DFT results

Sn2CSi [R3m]; GGA-PBEsol; energy of formation 0.5 eV/atom
trigonal HfZr2C3 [P3m1, No. 156], biaxially strained by -0.8% in the (0001) plane; LDA (VWN); calculated band gap 0.4 eV
trigonal MgRh2ZnGa2 [P-3m1, No. 164]; HSE (remark: without LO-TO splitting); top optical phonon 321 cm-1
tetragonal AgCd2AlTe4 [I-42m, No. 121], under an applied pressure of 3 GPa; r²SCAN; volume 31 Å³/atom
Cr3WSb8 [P422]; DFT-LDA; net moment 0.6 μB/atom
tetragonal Y3Au2In [P4/mmm, No. 123]; r2SCAN+SOC; density of states within about 0.2 eV of the Fermi level 0.554 states/eV per atom
FrLuS2 [P63/mmc]; PET-MAD-S 1.6+D3(BJ) (machine-learned potential); lowest optical phonon at the zone centre (negative if imaginary) 28.77 cm⁻¹
trigonal SrSnTeO6 [P312, No. 149]; vdW-DF2 (remark: without LO-TO splitting); top optical phonon 600 cm-1
monoclinic Cu2HgSiSe3S [Cm, No. 8]; r²SCAN; volume 22 Å³/atom
monoclinic Tl2PbI4 [C2/m, No. 12]; DFT-LDA; calculated band gap 1.8 eV
orthorhombic CaLaAu4 [Imm2, No. 44]; HSE; energy of formation -0.7 eV/atom
cubic pyrochlore Ca2Ta2O7, uniaxial strain ε = -4.5% along [111]; r²SCAN; lattice constant a 10.35 Å; density 6.651 g/cm³; mean distance to the nearest neighbour 2.028 Å; shortest distance from O to its first shell of neighbours 1.931 Å; longest distance from O to its first shell of neighbours 2.254 Å; mean transverse strain 1.031 %; vs measured: unstrained Ca2Ta2O7 (Fd-3m): a = 10.37 Å (diffraction)